Q: What does HISS give for the RbGaSbH(11-20) surface in P3m1, trigonal (6.5-Å-thick slab)?
A: The theoretical Eg (direct) is 1.776 eV.

Task: estimate the HSE06 result for the (001) surface of KTlCl4 in I41/a (3.8 Å film).
Answer: VBM depth below vacuum 8.76 eV

Task: estimate the PBEsol result for the MgGaAs(001) surface in C2, monoclinic (7.5-Å-thick slab).
Answer: workfunction 3.30 eV

Task: estimate the HLE17 result for a 2D form of Cu2HfSe3 in P21/m, monoclinic (layer count 2).
Answer: conduction band minimum below the vacuum level 5.64 eV

Task: estimate the r2SCAN+D3(BJ) result for a neutral In interstitial in InBi4Se7 in P-3m1 (36-atom cell).
Answer: maximum atomic displacement in the host lattice 0.505 angstrom

Q: What does HSE06 give for La3GaO in C2/m?
A: The near-Fermi-level density of states (DOS, window half-width ≈ 0.2 eV) is 0.621 states/eV per atom.

Task: estimate the HSE06 result for the (11-20) surface of CdZn3S4 in R3m (3.9 Å film).
Answer: theoretical band gap 3.75 eV
When Cd0.25Zn0.75S (alloy, P63mc) is measured, the band gap is 3.2 eV (film, optical absorption).

Q: What does r2SCAN give for the YCu4Al2(101) surface in I4/mmm, tetragonal (4.0-Å-thick slab)?
A: The ⟨dNN⟩ is 2.494 angstrom, the film thickness measured between the outermost atomic centers is 2.288 angstrom and the shortest interatomic distance is 2.389 angstrom.

Q: What does WC give for Ta-site Pb (11-fold site) in Ta5Si3 in Fmmm, orthorhombic (1 out of 20)?
A: The near-Fermi-level density of states (DOS, window half-width ≈ 0.4 eV) is 0.398 states/eV per atom.

Q: What does HSE06 give for the Pt6NiZn2(001) surface in Fmmm, orthorhombic (11.7-Å-thick slab)?
A: The theoretical band gap is 0.00 eV.

Q: What does PBEsol give for Sn-site Bi in RhSn2 in I4/mcm, tetragonal (1 out of 16)?
A: The substitutional energy is 0.64 eV.

Task: estimate the r2SCAN result for W substituting for Si in Hf2Si in I4/mcm (1 in 8).
Answer: cell parameter a 6.537 angstrom, unit-cell parameter c 5.255 angstrom, avg. dopant–NN distance (10 neighbors) 2.780 angstrom and atomic volume change ΔΩ/Ω0 1.382 %

Q: What does optB86b-vdW give for the ScHfRhCo(110) surface in F-43m, cubic (11.2-Å-thick slab) (remark: doubtful: it includes the strain energy of another functional's geometry)?
A: The γ_surf is 1.85 J m-2.

Q: What does DD-RSH-CAM give for Ge-site In in YAlGeO5 in Pbam, orthorhombic (1 out of 4)?
A: The theoretical maximum bandgap in the neighbourhood of the Fermi energy is 4.655 eV, the theoretical energy gap between occupied and unoccupied states is 0.000 eV, the total magnetic moment per cell is 1 μB and the highest spin moment of any atom is 0.307 μB.

Task: estimate the r2SCAN result for the (10-10) surface of BaRh2Zn in R-3m (7.7 Å film).
Answer: theoretical band gap 0.00 eV

Q: What does r2SCAN give for a neutral S-on-Se antisite (site 5 of 6) in TaSn3S2Se6 in P3m1 (36-atom cell, from the pure elements) (remark: doubtful: it includes the strain energy of another functional's geometry)?
A: The E_form is -0.22 eV.

Task: estimate the r2SCAN result for CsMnVCl6 in P312.
Answer: highest spin moment of any atom 4.525 μB

Task: estimate the MEAM (force field) result for the FeCoNi3(11-20) surface in R3m, rhombohedral (7.4-Å-thick slab).
Answer: γ_surf 2.08 J m-2

Task: estimate the LDA result for Ti-site Ca in TiCu2Al in Fm-3m, cubic (1 out of 8) (remark: doubtful: it includes the strain energy of another functional's geometry).
Answer: substitutional energy 0.66 eV

Q: What does HSE06 give for the ScNi2B2C(100) surface in I4/mmm, tetragonal (5.0-Å-thick slab)?
A: The theoretical band gap is 0.00 eV.
In experiments on bulk ScNi2B2C (I4/mmm), the band gap is 0 eV (a metal, no gap).

Task: estimate the r2SCAN result for ordered In0.5Ga0.5As in I-42m, tetragonal.
Answer: formation energy from the elements -0.41 eV atom⁻¹

Q: What does r2SCAN+D3(BJ)-ATM give for the (110) surface of MgY2Au in P4/mmm (5.2 Å film)?
A: The near-Fermi-level density of states (DOS, window half-width ≈ 0.2 eV) is 1.158 states/eV per atom.

Q: What does r2SCAN+D3(BJ) give for Se-site P (site 2 of 3) in Cd7Se6Te in I-4m2, tetragonal (1 out of 12) (remark: doubtful)?
A: The total magnetic moment per cell is 0.408 μB and the highest spin moment of any atom is 0.162 μB.

Task: estimate the r2SCAN-L result for a neutral vacant Ta site in K3TiTa2O9 in P-3m1, trigonal (relative to the pure elements, supercell of 30 atoms) (remark: doubtful: it includes the strain energy of another functional's geometry).
Answer: E_form 18.22 eV

Q: What does HISS give for a slab cut parallel to the (010) plane of VHf3NbC5 (thickness t ≈ 9 Å (ordered-cell indices), Ti substitution at the outermost Nb sites)?
A: The near-Fermi-level density of states (DOS, window half-width ≈ 0.2 eV) is 0.195 states/eV per atom.

Q: What does WC give for the CsIBr2(11-20) surface in R-3m, rhombohedral (12.8-Å-thick slab)?
A: The theoretical band gap is 1.94 eV.

Task: estimate the MGGAC result for TiV3 in Fm-3m, cubic.
Answer: near-Fermi-level density of states (DOS, window half-width ≈ 0.4 eV) 1.703 states/eV per atom

Q: What does r2SCAN+rVV10 give for Mg7Sc in I4/mmm, tetragonal?
A: The near-Fermi-level density of states (DOS, window half-width ≈ 0.4 eV) is 0.508 states/eV per atom.

Task: estimate the WC result for Cd substituting for Li in layered LiRhO2 in R-3m (1 in 13) (remark: doubtful: it includes the strain energy of another functional's geometry).
Answer: substitutional energy 4.02 eV

Task: estimate the PBEsol+DMFT result for a neutral vacant Rh site in B2 SmRh (periodic cell with 32 atoms).
Answer: maximum long-time d-shell magnetic moment in the paramagnetic phase 0.086 μB and largest instantaneous d-shell magnetic moment 1.208 μB

Task: estimate the r2SCAN result for the ordered Cd0.5Zn0.5O(100) surface in Pna21, orthorhombic (11.8-Å-thick slab).
Answer: VBM depth below vacuum 5.64 eV

Q: What does r2SCAN give for NaFeH3 in P63/mmc, hexagonal (remark: doubtful: the cell's symmetry or starting geometry may have kept it from a lower structure)?
A: The near-Fermi-level density of states (DOS, window half-width ≈ 0.4 eV) is 0.329 states/eV per atom, the spin polarization near the Fermi level is -61.57 % and the highest spin moment of any atom is 1.960 μB.